r2SCAN gives a (001)-oriented IrGe surface in #62 a surface energy of 1.61 J/m².

r2SCAN with spin-orbit coupling, self-consistent predicts that Y<sub>6</sub>MnBi<sub>2</sub> in #189 has a MAE per unit volume K in r2SCAN with self-consistent spin-orbit coupling of 0.17 MJ/m³ and an E<sub>MCA</sub> per magnetic atom (self-consistent r2SCAN+SOC) of 0.278 meV.

r2SCAN+U gives CrVW<sub>2</sub>O<sub>8</sub> in #65 a magnetic moment per atom of 0.58 μB/atom.

derived from diffusion Monte Carlo on cohesion (with LDA's fixed nodes) and from the RPA on formation and cohesion (on r2SCAN's orbitals) gives Sb<sub>2</sub>TeSe<sub>2</sub> in #160 a cohesive-energy deficit in the random-phase approximation (RPA) of 0.11 eV atom⁻¹.

r2SCAN gives ScAsTe in P4/nmm a first-step O<sub>2</sub> uptake by mass of 3.2 %.

r2SCAN+rVV10 predicts that the (101) surface of POClF2 in Pnma has a surface energy of 0.09 J/m².

r2SCAN+rVV10 gives a (101)-oriented hafnium oxide surface in #137 an ionization potential of 7.30 eV.

r2SCAN predicts that ScTaC in #164 has a mean atomic volume of 15.4 Å³/atom.

r2SCAN+U predicts that MgTi3O6 in R-3 has a site magnetic moment (max.) of 0.45 μB, a net magnetization of 0.00 T and a magnetic energy difference ΔE = E<sub>other</sub> − E<sub>FM</sub> (lowest-energy other order) of -23 meV per magnetic atom.

r2SCAN gives Mn<sub>2</sub>Co<sub>3</sub>Si in #194 a bulk modulus B of 165 GPa.

r2SCAN gives chalcopyrite silver gallium telluride a bulk modulus B of 46 GPa. In the lab, it shows a bulk modulus of 35.7 GPa (chalcopyrite).

r2SCAN predicts that Ni<sub>2</sub>ScSbO<sub>6</sub> in #146 has a site magnetic moment (max.) of 1.61 μB, a net magnetization of 0.00 T and a magnetic energy difference ΔE = E<sub>other</sub> − E<sub>FM</sub> (lowest-energy other order) of -26 meV per magnetic atom. Experiment gives Ni2ScSbO6 (R3) an ordered moment of 1.72 μB (for Ni, 4 K, neutron powder diffraction).

r2SCANh gives Cu<sub>2</sub>NiSiO<sub>5</sub> in #12 a mean atomic volume of 11.2 Å³/atom.

PBEsol gives umangite (Cu<sub>3</sub>Se<sub>2</sub>) a mean atomic volume of 16.8 Å³/atom. Experimentally, Cu3Se2 (P-421m) has a volume of 17.54 Å³/atom (diffraction).

r2SCAN+rVV10 predicts that a (111)-oriented cubic germanium telluride surface in #225 has a surface energy of 0.40 J/m².

r2SCAN gives a (114)-oriented FePt<sub>2</sub>Be surface in #139 a surface energy of 1.93 J/m².